Calculated properties

According to r2SCAN+D3(BJ)-ATM, barium sulfate (BaSO4) [#62] has a cell volume per atom of 14.4 Å³ per atom. As measured, it has a volume of 14.45 Å³/atom (diffraction).
At the r2SCAN level, the (100) surface of Ti2NbAl5 [I4/mmm] (7.8 Å film) shows an E_vac − E_F of 4.27 eV.
According to PBEsol, a (100) slab of strontium peroxide (SrO2) [#63] (7.7 Å film) has an E_surf of 0.41 J m-2.
At the HSE06 level, the Sb_Sn defect (next to 1 Ge, 1 Si and 2 Sn) in Sn3Ge5Si6 [#1] (1 in 6) shows a computed max. energy gap near E_F of 0.529 eV and a computed HOMO-LUMO gap of 0.000 eV.
At the HISS level, Cs2RbMnO4 [#44] shows a net spin moment of 0.25 Bohr magnetons per atom.
At the mBEEF level, Sc4BiAsSe2 [P2/m] shows an electronic DOS in a window of about ±0.4 eV centered on the Fermi energy of 0.444 states/eV per atom.
According to PET-OMat-S (machine-learned potential), the Ti_Pt defect in CaF2-type platinum dialuminide (1 in 8) has a substitutional energy of 4.33 eV.
According to MACE-MPA-0 (machine-learned potential), Ba3SrO3 [#160] has an enthalpy of formation of -2.17 eV/atom.
At the HSE06 level, the In_Tl defect in TlSnBr3 [#161] (1 in 6) shows a computed max. energy gap near E_F of 1.961 eV and a computed HOMO-LUMO gap of 1.961 eV.
At the PBEsol level, the Pb_As defect (4-fold site) in CdAs4 [#14] (1 in 24) shows a substitutional energy of 0.56 eV.
According to SevenNet-l3i5+D3(BJ) (machine-learned potential), Sc2HfO5 [#63] has a VRH shear modulus G of 60.19 GPa, a Hill-averaged Young's modulus of 161.0 GPa, a maximum zone-centre vibrational frequency of the computational cell of 734.7 cm^-1, a polycrystalline Poisson's ratio ν (Hill average) of 0.338, an aggregate compressional wave velocity V_P of 6.764 km s⁻¹ and a polycrystalline shear wave velocity of 3.350 km s⁻¹.
At the SevenNet-0 (machine-learned potential) level, the (110) surface of TiRu3RhAl3 [P4mm] (6.4 Å film) shows an E_surf of 2.06 J m-2.